Simulation summary

| formula | symmetry | case | measured | method | remark | result |
|---|---|---|---|---|---|---|
| TiTaCN | R3m | (11-20) surface, 4.6 Å thick layer | - | BEEF-vdW | - | work function 4.1 eV |
| ZrCoSi | Pnma | - | - | r2SCAN+rVV10 | - | volume 15 Å³/atom |
| C | R-3m | substitutional selenium (Se_C) (site 2 of 2), substitution level 1/52 | - | vdW-DF3-opt2 | - | calculated gap between filled and empty levels 0.093 eV |
| rock-salt PbSe | Fm-3m | Br substituting for Se, 1 in 16 | - | DFT (r2SCAN) | - | lattice constant a 6.197 Å; mean distance from the doped site to its 6 nearest neighbours 3.228 Å; change in volume per atom 0.940 % |
| ordered Hf1.5Ti1.5WSi4 | Pm | silicon-site indium (In_Si) (site 8 of 8), substitution level 1/16 | - | DFT (r2SCAN) | - | substitution energy 1.5 eV |
| Sr3LiPd3 | Cmcm | - | - | hybrid DFT (HSE06) | - | density of states within about 0.4 eV of the Fermi level 0.351 states/eV per atom |
| AgCu6In | P-6m2 | - | - | DFT (r2SCAN) | - | lattice constant a 5.364 Å; lattice constant c 4.297 Å |
| Ti2InN | R3m | neutral indium-site vacancy (V_In), supercell of 28 atoms | - | r2SCAN+SOC | - | density of states within about 0.4 eV of the Fermi level 0.600 states/eV per atom |
| Ta6Cr5Mn | Immm | (0 0 1) surface, 6.5 Å thick layer | - | rMS-RPBEl | - | net moment 0.7 μB/atom |
| ordered ZrS1.5Se0.5 | Pmn2_1 | 2D form, 2-layer-thick film | ZrS1.5Se0.5 (alloy, P-3m1): ionisation energy 6.74 eV ((001) face, photoemission threshold) | rVV10 | doubtful | ionization energy 6.2 eV |
| Lu2VBiO8 | I-4 | - | - | CHGNet 0.3.0 (machine-learned potential) | doubtful: the cell and its end members may not have kept one structure | energy of mixing from LuVO4 and LuBiO4 in the I41/a structure 3.257 meV/atom |
| MoRh2Al | P4/mmm | - | - | DFT-PBEsol | - | lowest optical phonon at the zone centre (negative if imaginary) 144.6 cm⁻¹ |
| As2Se3 | C2/m | Ru substituting for As (6-fold site), 1 in 12 | - | hybrid DFT (HSE06) | doubtful: it includes the strain energy of another functional's geometry | substitution energy -0.9 eV |
| Ta2WSi2 | P4/mbm | - | - | HISS | - | density of states within about 0.2 eV of the Fermi level 0.368 states/eV per atom |
| Ca2Pt4ZnSi3 | P-4m2 | neutral antisite calcium on the zinc sublattice (Ca_Zn), vs. pure elements, 40 atoms/cell | - | PET-MAD-S 1.6 (machine-learned potential) | - | defect formation energy 0.5 eV |
| MgLuAlO4 | R3m | (11-20) surface, 5.0 Å thick layer | - | DFT (r2SCAN) | - | surface energy 1.4 J/m2 |
| Co2NiCu | R3m | - | - | hybrid DFT (HSE06) | - | net moment 1.1 μB/atom |
| Al2PBi | I-42d | - | - | hybrid DFT (HSE06) | - | calculated widest gap near the Fermi level 1.453 eV; calculated gap between filled and empty levels 1.453 eV |
| Pd5Se | C2/m | (1 0 0) surface, 11.5 Å thick layer | - | PBEsol+DMFT | - | largest lasting moment of a d shell in the paramagnet 0.079 μB; largest instantaneous moment of a d shell 0.763 μB; mass enhancement of the quasiparticles 1.129 |
| MnPdNi4 | P4mm | - | - | MACE-MPA-0 (machine-learned potential) | - | shear modulus (Hill average) 67.94 GPa; Young's modulus (Hill average) 179.3 GPa; elastic constant C11 261.4 GPa; elastic constant C12 70.54 GPa; elastic constant C13 156.5 GPa; elastic constant C33 212.4 GPa |
| Ti6NbBi | Amm2 | - | - | DFT (r2SCAN) | - | bulk modulus 115 GPa |
| stannite Cu2ZnSiTe4 | I-42m | zinc-site titanium (Ti_Zn), substitution level 1/5 | undoped Cu2ZnSiTe4 (tetragonal, I-42m): band gap 1.47 eV | r2SCAN0 | doubtful | calculated widest gap near the Fermi level 1.997 eV; calculated gap between filled and empty levels 1.997 eV |
| YZr5Zn6 | Immm | (0 0 1) surface, 14.1 Å thick layer | - | DFT-PBEsol | - | surface energy 1.9 J/m2 |
| Sc2HfIn3 | P4/mmm | (1 0 1) surface, 6.1 Å thick layer | - | DFT (r2SCAN) | - | work function 3.7 eV |
| ordered In0.75Al0.25P0.75As0.25 | Pmm2 | neutral antisite phosphorus on the aluminum sublattice (P_Al), vs. pure elements, 32 atoms/cell | - | DFT (r2SCAN) | - | defect formation energy 3.2 eV |
| BaCu | R-3m | barium-site yttrium (Y_Ba), substitution level 1/14 | - | DFT-PBEsol | - | substitution energy 0.2 eV |
| Ti2TaSb | P42/mmc | neutral Sb-on-Ta antisite, 32-atom cell | - | hybrid DFT (HSE06) | - | density of states within about 0.4 eV of the Fermi level 0.799 states/eV per atom |
| SrRhGe3 | I4mm | - | - | r2SCAN+SOC | doubtful: it includes the strain energy of another functional's geometry | energy of formation -0.6 eV/atom |
| Ba2Au5Ge3 | P-4m2 | neutral gold-site vacancy (V_Au) (site 3 of 4), supercell of 30 atoms | - | DFT-PBEsol | - | density of states within about 0.4 eV of the Fermi level 0.410 states/eV per atom |
| YSiTe3 | P-31m | 2D form, 1-layer slab | - | v2-sregTM | - | ionization energy 5.8 eV |
| Sc2Te3 | P-1 | neutral tellurium-site vacancy (V_Te) (site 1 of 6), supercell of 40 atoms | - | B3LYP | doubtful: the moment doesn't fit the electron count, so bands are partly filled on this k-mesh | calculated widest gap near the Fermi level 0.509 eV; calculated gap between filled and empty levels 0.000 eV; net spin moment of the cell 1 μB; largest spin moment on one atom 0.141 μB |
| ZrSn4S7Se3 | P3m1 | selenium-site arsenic (As_Se) (site 1 of 3), substitution level 1/9 | - | DFT (r2SCAN) | doubtful: it includes the strain energy of another functional's geometry | substitution energy 1.8 eV |